Simulation summary

Crystal, Space group, Functional, Remark, Average volume per atom [Å^3/atom], measured
monoclinic InS, C2/m, vdW-DF-C09, -, 26.2, InS (Pnnm): volume = 23.29 Å³/atom (diffraction)
rhombohedral ordered In₀.₅Al₀.₅P, R3m, AM05, -, 22.9, -
monoclinic ordered Si₀.₅Sn₀.₅O₂, P2₁/c, PET-OMat-S (machine-learned potential), -, 10.1, -
monoclinic ordered Ba₃Sn₀.₅Ge₁.₅Pb, C2, DFT (PBEsol), -, 35.6, -
cubic MoNi₃, Pm3̄n, OFR2, -, 11.7, MoNi3 (Pmmn): volume = 11.90 Å³/atom (diffraction)
tetragonal CrAl₂ScN, P4/mmm, hybrid DFT (HSE06), doubtful: it relaxed to a cell whose proportions differ from the given one's by over 8%, 14.6, -
orthorhombic LiAgTe, Cmme, DFT (r2SCAN), -, 27.0, -
MgLaScZrO, Pmmm, MACE-MPA-0 (machine-learned potential), -, 21.1, -
monoclinic ordered Ba₀.₅Sr₀.₅LaF₅, C2, DFT (PBEsol), -, 15.5, -
cubic Hf₃ZrC, Pm3̄m, SCAN, -, 18.8, -
Ag4OSe, P4mm, DFT (LDA), doubtful: it relaxed to a cell whose proportions differ from the given one's by over 8%, 19.0, -
Cs2Au2Zn2Te3Se, Cm, hybrid DFT (HSE06), -, 34.6, -
rhombohedral LiLaAg₂, R3̄m, TPSS, -, 23.0, -
Mg5SeTe4, I-4m2, DFT (PBEsol), -, 31.8, -
monoclinic ordered CsBeBr₂.₅Cl₀.₅, Cm, DFT (PBEsol), -, 32.2, -
tetragonal VTa₃, P4/mmm, BLYP, -, 17.7, -
RbNaZnO2, C2/c, r2SCAN+D3(BJ), -, 15.4, -
tetragonal MgCu₂Zn₄, I4/mmm, vdW-DF2, -, 16.5, -
KIrS2, R3m, DFT (PBEsol), -, 19.7, -
cubic TiCu₂Zn, F4̄3m, DFT (r2SCAN), -, 13.1, -
MgHf2In, C2/m, PET-OMAD-S (machine-learned potential), -, 20.7, -
orthorhombic BaSrMgAs₂, Cmc2₁, DFT (PBEsol), -, 29.6, -
In2AlGaSe4, C2, GAM, doubtful: it relaxed to a cell whose proportions differ from the given one's by over 8%, 32.9, -
rhombohedral La₂SnN, R3̄m, DFT (LDA), -, 23.8, -